Simulation summary

When NbWS4 (Pm) is calculated with PBE+D3(BJ), the volume is 17.8 Å³/atom.

We ran PET-MAD-S 1.6+D3(BJ) (machine-learned potential) on ordered Zr$_{0.5}$Ti$_{0.5}$Cl$_4$ (#3) and found that its volume is 26.1 Å³/atom.

We ran GGA-PBE on Sb3Al2GaP2As4 (Cm) and found that its volume is 25.0 Å³/atom.

We ran SevenNet-0 (machine-learned potential) on AsBiLi$_2$O$_8$Pd$_4$ (#99) and found that its volume is 13.3 Å³/atom.

We ran MACE-MPA-0 (machine-learned potential) on ordered PtGe$_{0.5}$Si$_{0.5}$ (#11) and found that its volume is 15.9 Å³/atom.

When ordered Hf$_{0.5}$Ti$_{0.5}$O$_2$ (#12) is calculated with GGA-PBEsol, the volume is 12.5 Å³/atom.

When AuCu3-type Sn$_3$Y is calculated with PET-OMAD-S (machine-learned potential), the volume is 25.1 Å³/atom.

We ran PBE+D3(BJ) on HfSeTe (#164) and found that its volume is 26.5 Å³/atom.

We ran MACE-MPA-0+D3(BJ) (machine-learned potential) on CaLi$_4$Nb$_4$O$_{14}$Sr (#38) and found that its volume is 11.9 Å³/atom.

We ran MACE-MPA-0 (machine-learned potential) on Li$_2$NaTe$_3$Tl (#123) and found that its volume is 33.5 Å³/atom.

We ran GGA-PBEsol on Ca$_2$MnO$_6$Ti (#123) and found that its volume is 10.8 Å³/atom.

When AlBAs2 (P-4m2) is calculated with GGA-PBE, the volume is 18.6 Å³/atom.

We ran SevenNet-l3i5 (machine-learned potential) on B3 titanium(IV) carbide and found that its volume is 13.2 Å³/atom. As measured, TiC (Fm-3m) has a volume of 10.13 Å³/atom (diffraction).

We ran r2SCAN+rVV10 on ReWMoO9 (P3m1) and found that its volume is 13.5 Å³/atom.

We ran GGA-PBE on GeLaNi$_2$Si (#42) and found that its volume is 17.2 Å³/atom.

When Ba2TiNbS6 (P-3m1) is calculated with GGA-PBEsol, the volume is 22.3 Å³/atom.

We ran GGA-PBEsol on Sn (elemental tin) (#206) and found that its volume is 31.2 Å³/atom. Experimentally, Sn (I41/amd) has a volume of 27.05 Å³/atom (diffraction).

When Al$_3$CuTi (#156) is calculated with EAM (force field), the volume is 17.6 Å³/atom.

When P4SeS5 (Cm) is calculated with r2SCAN+D4, the volume is 20.6 Å³/atom.

We ran r²SCAN on Ag$_3$Pt (#221) and found that its volume is 16.7 Å³/atom.

When In3P2As (P3m1) is calculated with PET-OMAD-S+D3(BJ) (machine-learned potential), the volume is 25.6 Å³/atom.

We ran GGA-PBEsol on tetragonal TlInSe2 (I4/mcm) and found that its volume is 27.2 Å³/atom. When TlInSe2 (I4/mcm) is measured, the volume is 27.77 Å³/atom (diffraction).

When spinel CrCuS$_4$Ti (#74) is calculated with MACE-MPA-0 (machine-learned potential), the volume is 17.8 Å³/atom.

We ran GGA-PBE on Ge7Si (C2/m) and found that its volume is 23.6 Å³/atom.

When Nb$_3$O$_8$V (#71) is calculated with SevenNet-0 (machine-learned potential), the volume is 12.2 Å³/atom.

When hexagonal hafnium diboride is calculated with GGA-PBEsol, the volume is 9.7 Å³/atom. In experiments on it, the volume is 9.90 Å³/atom (diffraction).

We ran GFN1-xTB (tight binding) on ordered Si$_{0.625}$Ge$_{0.375}$ (#215) and found that its volume is 22.8 Å³/atom.

We ran GGA-PBE on Au3InGa2Sb2 (Pmm2) and found that its volume is 24.8 Å³/atom.

We ran GGA-PBEsol on Al$_2$As$_3$GaInSb (#8) and found that its volume is 25.6 Å³/atom.

When PbSi3Ge2Sn2 (Fmm2) is calculated with GGA-PBEsol, the volume is 26.2 Å³/atom.

When Bi$_2$Sb$_2$SeTe$_5$ (#8) is calculated with SevenNet-l3i5+D3(BJ) (machine-learned potential), the volume is 31.5 Å³/atom.

We ran PET-OMat-S (machine-learned potential) on Zn3STe2 (P3m1) and found that its volume is 26.4 Å³/atom.